Computed values

MACE-MPA-0 (machine-learned potential) run on YPd6Ga (P4/mmm) finished: ΔEf = -0.66 eV atom⁻¹
r2SCAN+D4 run on silicon(IV) oxide (Ibam) finished: lowest zone-centre optic mode frequency (negative when imaginary) = -48.95 1/cm, mean clamped-ion dielectric constant = 2.376, polarization-averaged long-wavelength refractive index = 1.541 [lab value: SiO2 (amorphous): electronic permittivity 2.25, refractive index 1.46 (infrared)]
r2SCAN meta-GGA run on PdNiSi2 (Pmm2) finished: volumetric mass density = 7.176 g/cm^3, mean nearest-neighbor separation = 2.355 Å, unit-cell parameter a = 3.194 Å, b-axis lattice constant = 3.276 Å, lattice constant c = 4.894 Å, mean Pd-site bond distance (CN = 6) = 2.477 Å
HSE06+D3 run on CH4 (I-43m), at 1.5 GPa (remark: doubtful: the pseudopotential, basis or grid may have caused an error) finished: lowest zone-centre optic mode frequency (negative when imaginary) = 208.6 1/cm
HSE06 hybrid DFT run on Tl2SiSe3 (P-1), (001)-plane biaxial strain: -0.8% finished: unit-cell parameter a = 7.061 Å, b-axis lattice constant = 7.038 Å, lattice constant c = 8.886 Å, volumetric mass density = 6.002 g/cm^3, mean nearest-neighbor separation = 2.548 Å, shortest Si–X distance (X in the first shell) = 2.233 Å [lab value: Tl2SiSe3 (P-1): a = 6.875, b = 6.866, c = 8.731 Å (X-ray diffraction, on the paper's own axes); unstrained Tl2SiSe3 (triclinic, P-1): density 6.49 g/cm³ (X-ray density)]
r2SCAN meta-GGA run on Ti6WO12 (R-3) finished: unit-cell parameter a = 9.071 Å, lattice constant c = 8.245 Å, volumetric mass density = 5.622 g/cm^3, mean nearest-neighbor separation = 1.979 Å
r2SCAN meta-GGA run on Mg2PbGeN4 (Pmn21) finished: hole effective mass (harmonic mean over directions) = 0.673 m0
rev-vdW-DF2 run on CsKPt3Se4 (Fmm2) (remark: doubtful: it relaxed to a cell whose proportions differ from the given one's by over 8%) finished: atomic volume = 28.2 Å^3/atom
PET-OMat-S (machine-learned potential) run on MoZnB4 (Immm) finished: atomic volume = 8.9 Å^3/atom
DFT-LDA run on MoS3 (Imma) finished: density of electronic states g(E) within roughly 0.2 eV on either side of the Fermi level = 0.648 states/eV per atom
OFR2 run on Y3LuO (Pm-3m) finished: density of electronic states g(E) within roughly 0.4 eV on either side of the Fermi level = 1.119 states/eV per atom
optB86b-vdW run on In4Se3S (R3m) finished: effective mass of electrons = 0.09 m0
r2SCAN meta-GGA run on SrNiGeZn2 (Cmcm) finished: atomic volume = 18.7 Å^3/atom
SOGGA run on Ta3W2Ru (P4/mmm) finished: density of electronic states g(E) within roughly 0.2 eV on either side of the Fermi level = 0.530 states/eV per atom
r2SCAN meta-GGA run on Al4SiC4 (P63mc), +2.25% uniaxial strain along [11-20] finished: lowest zone-centre optic mode frequency (negative when imaginary) = 84.67 1/cm, mean clamped-ion dielectric constant = 7.193, polarization-averaged long-wavelength refractive index = 2.682
r2SCAN+rVV10 run on LaNi2Ga5 (Immm) finished: theoretical electronic band gap = 0.00 eV
GGA-PBEsol run on Nb3MoRu2 (Cmmm), (001)-plane biaxial strain: +1.5% finished: theoretical electronic band gap = 0.00 eV
PBE0-1/3+SOC run on BiTeF (P63mc), (0001)-plane biaxial strain: +2% finished: theoretical smallest direct gap = 2.211 eV, elastic strain energy = 5.475 meV per atom, average of the two in-plane principal stresses (tension taken as positive) = 1.495 GPa
r2SCAN meta-GGA run on Mg3ZnSTe3 (R3m) finished: ΔEf = -1.03 eV atom⁻¹
GGA-PBEsol run on CdHg2Zn2Se5 (R3m), +3.6% (0001) biaxial strain, out-of-plane dimension fixed finished: lowest zone-centre optic mode frequency (negative when imaginary) = 20.82 1/cm
r2SCAN meta-GGA run on Pb5SnTe6 (C2/m), (100)-plane biaxial strain: +2.25% (remark: without LO-TO splitting) finished: highest optical phonon frequency at Γ = 104 1/cm
r2SCAN meta-GGA run on MoPAs (Cmc21), (001)-plane biaxial strain: -2.25% finished: density of electronic states g(E) within roughly 0.2 eV on either side of the Fermi level = 0.145 states/eV per atom, elastic strain energy = 17.70 meV per atom, average of the two in-plane principal stresses (tension taken as positive) = -8.203 GPa
r2SCAN+D3(BJ)+SOC run on La2TiNbGe2 (P-4m2), (001)-plane biaxial strain: +1% finished: atomic volume = 23.2 Å^3/atom
HISS+SOC run on SrPd4In (F-43m) finished: theoretical electronic band gap = 0.00 eV
r2SCAN meta-GGA run on Be2GeSiP4 (I-4) finished: unit-cell parameter a = 5.151 Å, lattice constant c = 10.30 Å, volumetric mass density = 2.950 g/cm^3, mean nearest-neighbor separation = 2.201 Å
SG4 run on PtCu5 (P4/mmm) finished: atomic volume = 12.1 Å^3/atom
r2SCAN meta-GGA run on Ca4Ru (Pm-3m) finished: lowest zone-centre optic mode frequency (negative when imaginary) = 46.47 1/cm
MACE-MPA-0 (machine-learned potential) run on Al2PSb (R3m), uniaxial strain ∥ [0001]: +2.25%, transverse dimensions constant finished: elastic strain energy = 4.797 meV per atom, uniaxial stress σ (positive in tension) = 2.676 GPa
r2SCAN meta-GGA run on In3Al2Sb2As3 (R3m), uniaxial strain ∥ [1-100]: -2% finished: atomic volume = 28.5 Å^3/atom
WC run on ZnAlPSe (R3m) finished: atomic volume = 21.3 Å^3/atom
LC-ωPBE run on RbAlTe2 (C2/c), constrained to the CsAlTe2 lattice finished: theoretical smallest direct gap = 7.441 eV
GGA-PBEsol run on Mg3Zr (Cmmm) finished: density of electronic states g(E) within roughly 0.2 eV on either side of the Fermi level = 0.756 states/eV per atom, mean Fermi speed = 3.966 10⁵ m/s, ħω_p (directional average) = 4.524 eV, ρ0λ averaged over transport directions = 12.12 10⁻¹⁶ Ω m²